Q: What does r2SCAN+D3(BJ)-ATM give for Fr2CuAgTiSe4 [C222, no. 21] (remark: without LO-TO splitting)?
A: The highest phonon wavenumber at q = 0 (without LO–TO splitting) is 336 cm^-1.

Q: What does SevenNet-0 (machine-learned potential) give for ordered Ba0.5Sr0.5GaSn [P4mm, no. 99] (remark: without LO-TO splitting)?
A: The highest phonon wavenumber at q = 0 (without LO–TO splitting) is 129 cm^-1.

Task: estimate the r2SCAN meta-GGA result for ordered ZnSn0.5Si0.5As2 [I-42m, no. 121] (remark: without LO-TO splitting).
Answer: highest phonon wavenumber at q = 0 (without LO–TO splitting) 407 cm^-1

Q: What does r2SCAN meta-GGA give for Cd2AsI [I-42d] (at 1 GPa) (remark: without LO-TO splitting)?
A: The highest phonon wavenumber at q = 0 (without LO–TO splitting) is 253 cm^-1.

Q: What does DFT (PBEsol) give for Ta4AlSi [I422, no. 97] (remark: without LO-TO splitting)?
A: The highest phonon wavenumber at q = 0 (without LO–TO splitting) is 467 cm^-1.

Task: estimate the DFT (PBEsol) result for marcasite-type NiSe2 [Pnnm] (remark: without LO-TO splitting).
Answer: highest phonon wavenumber at q = 0 (without LO–TO splitting) 223 cm^-1

Q: What does MACE-MPA-0 (machine-learned potential) give for RhPdNi2Ge2 [P4mm] (remark: without LO-TO splitting)?
A: The highest phonon wavenumber at q = 0 (without LO–TO splitting) is 269 cm^-1.

Task: estimate the HSE06 hybrid DFT result for ordered TiS1.75Te0.25 [R3m, no. 160] (remark: without LO-TO splitting).
Answer: highest phonon wavenumber at q = 0 (without LO–TO splitting) 394 cm^-1

Task: estimate the DFT (PBEsol) result for Ti2CoAl3 [R-3m] (on the lattice of Ti2AgAl3) (remark: without LO-TO splitting).
Answer: highest phonon wavenumber at q = 0 (without LO–TO splitting) 490 cm^-1

Q: What does EAM (force field) give for Ni5Cu [P4/mmm, no. 123] (remark: without LO-TO splitting)?
A: The highest phonon wavenumber at q = 0 (without LO–TO splitting) is 314 cm^-1.

Q: What does rVV10 give for SiSSe [Ima2, no. 46] (+1% biaxial strain parallel to (010)) (remark: doubtful: it relaxed to a cell whose proportions differ from the given one's by over 8%; without LO-TO splitting)?
A: The highest phonon wavenumber at q = 0 (without LO–TO splitting) is 543 cm^-1.

Q: What does DFT (PBEsol) give for Sr2GaBiO6 [C2/m] (on the lattice of Sr2AuBiO6) (remark: without LO-TO splitting)?
A: The highest phonon wavenumber at q = 0 (without LO–TO splitting) is 651 cm^-1.

Q: What does DFT (PBEsol) give for CaSnO3 [Cmcm, no. 63] (-1% [100] uniaxial strain) (remark: without LO-TO splitting)?
A: The highest phonon wavenumber at q = 0 (without LO–TO splitting) is 669 cm^-1.

Task: estimate the DFT (PBEsol) result for CdHg2Se2Te [Imm2, no. 44] (remark: without LO-TO splitting).
Answer: highest phonon wavenumber at q = 0 (without LO–TO splitting) 179 cm^-1

Q: What does r2SCAN meta-GGA give for NaHClBr [Cm, no. 8] (-0.75% biaxial strain parallel to (100)) (remark: without LO-TO splitting)?
A: The highest phonon wavenumber at q = 0 (without LO–TO splitting) is 1347 cm^-1.

Q: What does r2SCAN meta-GGA give for ScCuSi [P63/mmc, no. 194] (+0.8% biaxial strain parallel to (0001)) (remark: without LO-TO splitting)?
A: The highest phonon wavenumber at q = 0 (without LO–TO splitting) is 353 cm^-1.

Task: estimate the DFT (PBEsol) result for V2TiSiC4 [P3m1, no. 156] (remark: without LO-TO splitting).
Answer: highest phonon wavenumber at q = 0 (without LO–TO splitting) 750 cm^-1

Q: What does HSE06 hybrid DFT give for MgPbSSe [P4/mmm, no. 123] (remark: without LO-TO splitting)?
A: The highest phonon wavenumber at q = 0 (without LO–TO splitting) is 183 cm^-1.

Task: estimate the Stillinger-Weber (force field) result for ordered Cd0.75Zn0.25S0.75Te0.25 [Pm, no. 6] (+1% (010) biaxial strain, out-of-plane dimension fixed) (remark: without LO-TO splitting).
Answer: highest phonon wavenumber at q = 0 (without LO–TO splitting) 419 cm^-1

Q: What does MACE-MPA-0 (machine-learned potential) give for KRhS2 [P-3m1, no. 164] (remark: without LO-TO splitting)?
A: The highest phonon wavenumber at q = 0 (without LO–TO splitting) is 305 cm^-1.

Q: What does r2SCAN meta-GGA give for Ba3SeO6 [R-3, no. 148] (remark: without LO-TO splitting)?
A: The highest phonon wavenumber at q = 0 (without LO–TO splitting) is 699 cm^-1.

Q: What does HSE06 hybrid DFT give for hcp Co [P63/mmc] (+2% uniaxial strain along [1-100]) (remark: doubtful: it relaxed to a cell whose proportions differ from the given one's by over 8%; without LO-TO splitting)?
A: The highest phonon wavenumber at q = 0 (without LO–TO splitting) is 270 cm^-1.

Task: estimate the r2SCAN+D3(BJ) result for PCl3 [P63] (at 0.5 GPa) (remark: without LO-TO splitting).
Answer: highest phonon wavenumber at q = 0 (without LO–TO splitting) 500 cm^-1

Task: estimate the r2SCAN meta-GGA result for BaMg2Pb3S6 [C2/m] (remark: without LO-TO splitting).
Answer: highest phonon wavenumber at q = 0 (without LO–TO splitting) 279 cm^-1

Q: What does PET-OMat-S (machine-learned potential) give for ordered LiMg0.5Cd0.5N [R3m, no. 160] (remark: without LO-TO splitting)?
A: The highest phonon wavenumber at q = 0 (without LO–TO splitting) is 520 cm^-1.

Q: What does r2SCAN meta-GGA give for ordered Cd0.25Zn0.75S [R3m, no. 160] (remark: without LO-TO splitting)?
A: The highest phonon wavenumber at q = 0 (without LO–TO splitting) is 344 cm^-1.

Task: estimate the r2SCAN meta-GGA result for ordered Si0.5Sn0.5 [Pmna, no. 53] (remark: without LO-TO splitting).
Answer: highest phonon wavenumber at q = 0 (without LO–TO splitting) 463 cm^-1

Task: estimate the r2SCAN meta-GGA result for BaGaInS4 [P4/nbm] (remark: without LO-TO splitting).
Answer: highest phonon wavenumber at q = 0 (without LO–TO splitting) 371 cm^-1

Q: What does DFT (PBEsol) give for Ca2IrO3 [Immm, no. 71] (remark: without LO-TO splitting)?
A: The highest phonon wavenumber at q = 0 (without LO–TO splitting) is 855 cm^-1.

Q: What does HSE06 hybrid DFT give for MoN [P63/mmc, no. 194] (-2.4% biaxial strain parallel to (11-20)) (remark: without LO-TO splitting)?
A: The highest phonon wavenumber at q = 0 (without LO–TO splitting) is 676 cm^-1.

Task: estimate the DFT (PBEsol) result for Te [R-3] (at 1.5 GPa) (remark: without LO-TO splitting).
Answer: highest phonon wavenumber at q = 0 (without LO–TO splitting) 130 cm^-1
In experiments on Te (P3221) at ambient pressure, the highest zone-centre phonon is 142 cm⁻¹ (Raman).

Task: estimate the MACE-MPA-0 (machine-learned potential) result for ordered Hf0.5Zr0.5Ag [P4mm, no. 99] (remark: doubtful: it relaxed to a cell whose proportions differ from the given one's by over 8%; without LO-TO splitting).
Answer: highest phonon wavenumber at q = 0 (without LO–TO splitting) 185 cm^-1